wurtzite CdTe (P63mc), +1.6% biaxial strain in the (10-10) plane
functional: B3LYP
calculated minimum direct band gap: 1.510 eV
experiment: CdTe (P63mc): band gap = 1.47 eV (film, UV-Vis absorption)

hexagonal Pd₂Si, -1.5% [112̄0] uniaxial strain
functional: r²SCAN
near-Fermi-level density of states (DOS, window half-width ≈ 0.2 eV): 0.205 states/eV per atom
E_strained − E_unstrained: 0.917 meV atom⁻¹
tension-positive uniaxial stress: -1.568 GPa

C4 Ta1 Ti1 V2 (P2/m)
functional: GGA-PBEsol
near-Fermi-level density of states (DOS, window half-width ≈ 0.2 eV): 0.439 states/eV per atom

Al2 Ga1 Mn1 (P6₃/mmc), ↑↓↑↓ spin order
functional: LDA
net magnetic moment μ: 0.00 μ_B/atom